First-principles data

| formula | symmetry | case | method | remark | result | measured |
|---|---|---|---|---|---|---|
| Pb3Cd3S2Se4 | P-3m1 | - | DFT-r2SCAN | - | elastic constant C13 46.76 GPa; elastic constant C33 95.33 GPa; elastic constant C44 34.13 GPa; Poisson's ratio (Hill average) 0.303; longitudinal speed of sound in a polycrystal 3.699 km/s; transverse speed of sound in a polycrystal 1.967 km/s | - |
| rhombohedral ScZrP2 | R-3m | - | DFT-PBEsol | - | elastic constant C13 90.26 GPa; elastic constant C33 189.7 GPa; elastic constant C44 103.9 GPa; Poisson's ratio (Hill average) 0.247; longitudinal speed of sound in a polycrystal 7.016 km/s; transverse speed of sound in a polycrystal 4.068 km/s | - |
| tetragonal Fe3Ir4Si | I4/mmm | - | DFT-PBEsol | not the ground state | elastic constant C13 230.4 GPa; elastic constant C33 374.9 GPa; elastic constant C44 138.0 GPa; largest spin moment on one atom 2.670 μB; Poisson's ratio (Hill average) 0.309; longitudinal speed of sound in a polycrystal 4.990 km/s | - |
| hexagonal Mn6ZnGe | P-6m2 | - | DFT-r2SCAN | - | elastic constant C13 31.99 GPa; elastic constant C33 152.2 GPa; elastic constant C44 60.09 GPa; largest spin moment on one atom 3.808 μB; Poisson's ratio (Hill average) 0.180; longitudinal speed of sound in a polycrystal 4.571 km/s | - |
| ZnAt2 | I-42d | - | DFT-r2SCAN | - | elastic constant C13 9.67 GPa; elastic constant C33 18.10 GPa; elastic constant C44 11.12 GPa; Poisson's ratio (Hill average) 0.230; longitudinal speed of sound in a polycrystal 1.647 km/s; transverse speed of sound in a polycrystal 0.975 km/s | - |
| CoRh4Ni2Cu | P4mm | - | DFT-PBEsol | - | elastic constant C13 196.6 GPa; elastic constant C33 308.0 GPa; elastic constant C44 153.7 GPa; largest spin moment on one atom 1.427 μB; Poisson's ratio (Hill average) 0.299; longitudinal speed of sound in a polycrystal 5.928 km/s | - |
| rhombohedral GaBN2 | R3m | - | DFT-PBEsol | - | elastic constant C13 113.1 GPa; elastic constant C33 660.7 GPa; elastic constant C44 132.2 GPa; Poisson's ratio (Hill average) 0.269; Vickers hardness (empirical estimate) 20.29 GPa; longitudinal speed of sound in a polycrystal 8.983 km/s | - |
| rhombohedral TiBi2RuO6 | R3 | - | DFT-PBEsol | - | elastic constant C13 95.17 GPa; elastic constant C33 158.1 GPa; elastic constant C44 77.95 GPa; Poisson's ratio (Hill average) 0.319; longitudinal speed of sound in a polycrystal 5.063 km/s; transverse speed of sound in a polycrystal 2.610 km/s | - |
| rhombohedral Ag3NO3Se | R3c | - | DFT-PBEsol | - | elastic constant C13 40.20 GPa; elastic constant C33 58.43 GPa; elastic constant C44 8.10 GPa; Poisson's ratio (Hill average) 0.416; longitudinal speed of sound in a polycrystal 3.130 km/s; transverse speed of sound in a polycrystal 1.189 km/s | - |
| tetragonal USbTe | I4/mmm | - | DFT-PBEsol | - | elastic constant C13 40.87 GPa; elastic constant C33 112.2 GPa; elastic constant C44 35.65 GPa; largest spin moment on one atom 2.240 μB; Poisson's ratio (Hill average) 0.276; longitudinal speed of sound in a polycrystal 3.521 km/s | USbTe (tetragonal P4/nmm): ordered moment = 1.93 μB (single crystal, for U, magnetization) |
| ZrIr2Pd | P4/mmm | - | DFT-PBEsol | - | elastic constant C13 201.7 GPa; elastic constant C33 383.3 GPa; elastic constant C44 174.2 GPa; Poisson's ratio (Hill average) 0.273; longitudinal speed of sound in a polycrystal 5.342 km/s; transverse speed of sound in a polycrystal 2.983 km/s | - |
| tetragonal Fe7Pt3PdNi3 | P4mm | - | DFT-r2SCAN | - | elastic constant C13 158.5 GPa; elastic constant C33 288.6 GPa; elastic constant C44 103.4 GPa; largest spin moment on one atom 3.233 μB; Poisson's ratio (Hill average) 0.321; longitudinal speed of sound in a polycrystal 5.136 km/s | - |
| trigonal NaGeBiTe3 | P3m1 | - | DFT-PBEsol | - | elastic constant C13 23.06 GPa; elastic constant C33 49.01 GPa; elastic constant C44 22.68 GPa; Poisson's ratio (Hill average) 0.254; longitudinal speed of sound in a polycrystal 3.150 km/s; transverse speed of sound in a polycrystal 1.810 km/s | - |
| HfCo4Ge3 | I4/mmm | - | DFT-r2SCAN | doubtful: it relaxed to a cell whose proportions differ from the given one's by over 8% | elastic constant C13 143.9 GPa; elastic constant C33 246.3 GPa; elastic constant C44 5.18 GPa; largest spin moment on one atom 1.090 μB; Poisson's ratio (Hill average) 0.436; longitudinal speed of sound in a polycrystal 4.539 km/s | - |
| hexagonal La2S2HF | P-6m2 | on the lattice of La2Se2HF | DFT-PBEsol | - | elastic constant C13 23.67 GPa; elastic constant C33 100.5 GPa; elastic constant C44 34.86 GPa; Poisson's ratio (Hill average) 0.252; longitudinal speed of sound in a polycrystal 4.782 km/s; transverse speed of sound in a polycrystal 2.754 km/s | - |
| trigonal MgCd3Zn2S6 | P3m1 | - | DFT-PBEsol | - | elastic constant C13 47.08 GPa; elastic constant C33 114.7 GPa; elastic constant C44 16.83 GPa; Poisson's ratio (Hill average) 0.359; longitudinal speed of sound in a polycrystal 4.673 km/s; transverse speed of sound in a polycrystal 2.192 km/s | - |
| tetragonal Al4As3Sb | P-4m2 | - | DFT-r2SCAN | - | elastic constant C13 51.38 GPa; elastic constant C33 106.9 GPa; elastic constant C44 52.49 GPa; Poisson's ratio (Hill average) 0.255; Vickers hardness (empirical estimate) 6.219 GPa; longitudinal speed of sound in a polycrystal 5.692 km/s | - |
| tetragonal Li2HgSiSe4 | I-42m | - | DFT-r2SCAN | - | elastic constant C13 28.37 GPa; elastic constant C33 45.72 GPa; elastic constant C44 18.02 GPa; Poisson's ratio (Hill average) 0.311; longitudinal speed of sound in a polycrystal 3.519 km/s; transverse speed of sound in a polycrystal 1.842 km/s | - |
| tetragonal IrPd | I4_1/amd | - | DFT-r2SCAN | - | elastic constant C13 218.7 GPa; elastic constant C33 423.9 GPa; elastic constant C44 145.4 GPa; Poisson's ratio (Hill average) 0.310; longitudinal speed of sound in a polycrystal 5.096 km/s; transverse speed of sound in a polycrystal 2.673 km/s | - |
| InScO3 | R3m | - | DFT-PBEsol | - | elastic constant C13 88.57 GPa; elastic constant C33 257.5 GPa; elastic constant C44 56.79 GPa; Poisson's ratio (Hill average) 0.343; longitudinal speed of sound in a polycrystal 6.699 km/s; transverse speed of sound in a polycrystal 3.276 km/s | - |
| tetragonal SrAg2S2 | I4/mmm | - | optB88-vdW | - | elastic constant C13 38.20 GPa; elastic constant C33 109.4 GPa; elastic constant C44 6.62 GPa; Poisson's ratio (Hill average) 0.370; longitudinal speed of sound in a polycrystal 3.944 km/s; transverse speed of sound in a polycrystal 1.791 km/s | - |
| hexagonal CsPbSb | P6_3mc | - | DFT-PBEsol | - | elastic constant C13 12.82 GPa; elastic constant C33 30.76 GPa; elastic constant C44 12.73 GPa; Poisson's ratio (Hill average) 0.273; longitudinal speed of sound in a polycrystal 2.372 km/s; transverse speed of sound in a polycrystal 1.325 km/s | - |
| BaP2HfO6 | R-3 | - | DFT-PBEsol | - | elastic constant C13 51.91 GPa; elastic constant C33 91.54 GPa; elastic constant C44 37.02 GPa; Poisson's ratio (Hill average) 0.268; longitudinal speed of sound in a polycrystal 4.689 km/s; transverse speed of sound in a polycrystal 2.640 km/s | - |
| MgZn3Te4 | P-4m2 | - | DFT-PBEsol | - | elastic constant C13 37.86 GPa; elastic constant C33 65.27 GPa; elastic constant C44 24.56 GPa; Poisson's ratio (Hill average) 0.317; longitudinal speed of sound in a polycrystal 3.735 km/s; transverse speed of sound in a polycrystal 1.935 km/s | - |
| rhombohedral Mg2Hg2S3Se | R3m | - | DFT-PBEsol | - | elastic constant C13 39.39 GPa; elastic constant C33 86.10 GPa; elastic constant C44 14.01 GPa; median energy of the optical transitions 4.429 eV; Poisson's ratio (Hill average) 0.369; longitudinal speed of sound in a polycrystal 3.859 km/s | - |
| SrPb2Te3 | P-3m1 | - | vdW-DF2 | - | elastic constant C13 27.35 GPa; elastic constant C33 54.13 GPa; elastic constant C44 30.96 GPa; Poisson's ratio (Hill average) 0.257; longitudinal speed of sound in a polycrystal 3.204 km/s; transverse speed of sound in a polycrystal 1.833 km/s | - |
| PtNi3 | I4/mmm | - | DFT-PBEsol | - | elastic constant C13 196.5 GPa; elastic constant C33 335.7 GPa; elastic constant C44 139.2 GPa; largest spin moment on one atom 0.731 μB; Poisson's ratio (Hill average) 0.311; longitudinal speed of sound in a polycrystal 5.353 km/s | - |
| rhombohedral MgSc2SiSe6 | R-3 | - | DFT-r2SCAN | - | elastic constant C13 33.86 GPa; elastic constant C33 112.4 GPa; elastic constant C44 26.82 GPa; Poisson's ratio (Hill average) 0.277; longitudinal speed of sound in a polycrystal 4.493 km/s; transverse speed of sound in a polycrystal 2.494 km/s | - |
| tetragonal Gd2Ni2In | P4/mbm | - | DFT-PBEsol | - | elastic constant C13 73.39 GPa; elastic constant C33 110.4 GPa; elastic constant C44 50.59 GPa; largest spin moment on one atom 6.970 μB; Poisson's ratio (Hill average) 0.315; longitudinal speed of sound in a polycrystal 3.835 km/s | - |
| tetragonal Sc5HfMn4 | P4/mmm | - | DFT-r2SCAN | - | elastic constant C13 51.58 GPa; elastic constant C33 89.81 GPa; elastic constant C44 49.81 GPa; largest spin moment on one atom 3.977 μB; Poisson's ratio (Hill average) 0.265; longitudinal speed of sound in a polycrystal 4.709 km/s | - |
| tetragonal Fe3Pt4Cu | P4/mmm | - | DFT-PBEsol | - | elastic constant C13 178.7 GPa; elastic constant C33 315.4 GPa; elastic constant C44 122.6 GPa; largest spin moment on one atom 2.886 μB; Poisson's ratio (Hill average) 0.308; longitudinal speed of sound in a polycrystal 4.811 km/s | - |
| trigonal CdHfN2 | P3m1 | - | DFT (LDA) | - | elastic constant C13 113.7 GPa; elastic constant C33 365.3 GPa; elastic constant C44 26.56 GPa; Poisson's ratio (Hill average) 0.351; longitudinal speed of sound in a polycrystal 5.260 km/s; transverse speed of sound in a polycrystal 2.521 km/s | - |